Computed values

Nb3Sb (Pm-3n) by r²SCAN => Hill-averaged Poisson ratio 0.290, polycrystalline longitudinal elastic wave velocity v_l 5.760 km/s, transverse elastic wave velocity in the polycrystal 3.132 km/s, Debye temperature (elastic) 394.2 K; vs expt.: Debye temperature = 345 K (by calorimetry)
AlBiO6Zn2 (R3, rhombohedral), -2% biaxial strain in the (11-20) plane by PET-OMat-S (machine-learned potential) => volume per atom 11.1 A^3/atom
barium disulfide (I4/mcm, tetragonal), +1.5% biaxial strain in the (001) plane by r²SCAN => lattice strain perpendicular to the (001) planes -0.963 %
BaMg2Zn2 (C2/m, monoclinic) by MACE-MPA-0 (machine-learned potential) => bulk modulus B_0 28 GPa
S3Se2TeZr3 (P3m1, trigonal) by LDA => formation energy from the elements -1.50 eV atom⁻¹
Bi2Ga4PSb (I-4, tetragonal) by MVS => calculated lowest direct bandgap 0.919 eV
Hg2SeTe (R3m), +4.5% biaxial strain in the (11-20) plane by HSE06 => volume per atom 34.1 A^3/atom
MgAg2SiS4 (Pmn21) by HLE16 => direction-averaged optical dielectric constant 4.201, n_avg (long-wavelength limit, mean over directions) 2.050
TiNiCuIn (F-43m) by PBEsol => bulk modulus B_0 152 GPa
As2BaCoNi (I-4m2, tetragonal), on the lattice of BaCoNiP2 by PBEsol => average DOS within approximately ±0.2 eV of the Fermi level 0.853 states/eV per atom, spin polarisation in the vicinity of the Fermi level -8.73 %, largest atomic spin magnetic moment 0.564 μB
BrFIIn (R3m, rhombohedral) by SevenNet-l3i5+D3(BJ) (machine-learned potential) (remark: without LO-TO splitting) => highest Γ-point phonon frequency 253 cm⁻¹
TiNb2CN2 (P3m1) by r2SCAN+SOC (remark: doubtful: the cells may be in different spin or electronic states, so their differences needn't come from the stated change) => average DOS within approximately ±0.2 eV of the Fermi level 0.448 states/eV per atom
NSc2 (P63mc, hexagonal) by PBEsol (remark: without LO-TO splitting) => highest Γ-point phonon frequency 473 cm⁻¹
MgWS4 (P2/c), -4.5% biaxial strain in the (100) plane, other dimensions held by PBEsol => lowest zone-center optical phonon frequency (negative if imaginary) 19.83 cm⁻¹
ClIMgO2PbSr (Cm, monoclinic) by PBEsol => volume per atom 22.8 A^3/atom
potassium phosphide (P63/mmc, hexagonal) by BEEF-vdW => calculated band gap 0.18 eV